Computed values

hybrid DFT (HSE06) predicts that monazite-type lanthanum arsenate has a computed least direct gap of 6.51 eV, a computed band gap with spin-orbit coupling of 6.41 eV, a density of 5.53 g/cm³ and an energy above competing phases of -168 meV/atom.
r²SCAN+U predicts that Cu2FeO4 (Imma, No. 74) has a bulk modulus of 165 GPa.
r²SCAN+D4 predicts that 1T-hafnium disulphide (P-3m1, No. 164) has a density of 5.89 g/cm³ and an energy above competing phases of -90 meV/atom. Measurements on it find a density of 6.03 g/cm³ (hexagonal, theoretical density).
DFT (r2SCAN) predicts that a (310) slab of spinel MnSc2S4 has a surface energy of 0.8 J/m2.
r²SCAN+rVV10, with independent particles gives pilsenite (Bi4Te3) a film's extinction coefficient k at 193 nm of 1.15 and a film's refractive index n at 193 nm of 1.25.
hybrid DFT (HSE06) predicts that Li2MgSnS4 (I-4, No. 82) has a computed band gap of 3.6 eV.
Boltzmann equation in the hybrid HSE06 predicts that wurtzite-derived Mg2SbN3 (Cmc2_1, No. 36) has a share of the lattice thermal conductivity that is tunnelling between modes at 300 K by the Boltzmann equation in HSE06 of 0.38 %, a ratio of the best direction's lattice thermal conductivity to the worst's at 300 K by the Boltzmann equation in HSE06 of 1.27, a lattice thermal conductivity in its worst direction at 300 K by the Boltzmann equation in HSE06 of 38.06 W/(m K), a mean width of the phonons, as a share of their frequency, at 300 K by the Boltzmann equation in HSE06 of 0.49 % and a mean lattice thermal conductivity in HSE06 at 300 K of 41.7 W/(m K).
DFT (r2SCAN) predicts that NbIrSi (Pnma, No. 62) has a volume of 15 Å³/atom. In the lab, it shows a volume of 14.76 Å³/atom (diffraction).
Meep, on r²SCAN with the gap of HSE06 gives Sc2GeO5 (C2/c, No. 15) (gap: HSE06, wavelength: 365, pitch: 164, height: 372) an efficiency of a flat lens's zone at 365 nm of 61.5 %.
r²SCAN, of the electrons alone, at long wavelengths gives germanium(IV) sulfide (I-42d, No. 122) a birefringence of 0.045 and a refractive index of 2.305. In experiments on GeS2 (amorphous), the refractive index is 2.1635 (at 532 nm).
Meep, on r²SCAN predicts that SrAg2Au4 (I4/mmm, No. 139) has a wire-grid extinction ratio at 193 nm of 11.0 dB and a wire-grid transmittance at 193 nm of 23 %.
derived from perturbation theory for the dielectric response (r²SCAN) predicts that NaBiTe2 (R-3m) has a largest principal refractive index of 3.77 and a mean Born charge of Bi of 4.96 e.
hybrid DFT (HSE06) gives AgHg2InTe4 (I-42m, No. 121) a computed least direct gap of 0.43 eV.
DFT (r2SCAN) predicts that a (021) slab of Na2Sn2Se5 (Pbca, No. 61) has a surface energy of 0.2 J/m2.
r²SCAN+rVV10 gives Pb7TeBr12 (R-3, No. 148) an energy of formation of -0.9 eV/atom.
DFT (r2SCAN) gives BaMg5Sn2 (Immm) an energy of formation of -0.3 eV/atom.
DFT (r2SCAN) gives Ag6Au3In (P2_1/m, No. 11) a net moment of 0.0 μB/atom.
DFT (r2SCAN) predicts that the (110) surface of Mn4RuAl5 (Pmmm) has a surface energy of 1.6 J/m2.
anisotropic Eliashberg theory in r²SCAN gives Pr3Sn5 (Cmcm, No. 63) a superconducting temperature by anisotropic Eliashberg theory in r2SCAN of 5.6 K.
r²SCAN+U gives Ni2Mn3O8 (C2/m, No. 12) (remark: without LO-TO splitting) a top optical phonon of 717 cm-1.
r²SCAN, with independent particles predicts that Sr3Cu4 (Cmcm) has a film's extinction coefficient k at 193 nm of 1.06 and a film's refractive index n at 193 nm of 0.82.
r²SCAN+rVV10 gives a (100) slab of HoSeF (Pnma, No. 62) a surface energy of 0.7 J/m2.
DFT (r2SCAN) predicts that GaTi3N2 (P6_3/mmc, No. 194) has an energy of formation of -1.5 eV/atom.
r²SCAN+rVV10 gives NdMo6Te8 (R-3, No. 148) a highest plasma frequency of 1.48 eV and a ratio of the highest to the middle plasma frequency of 1.28.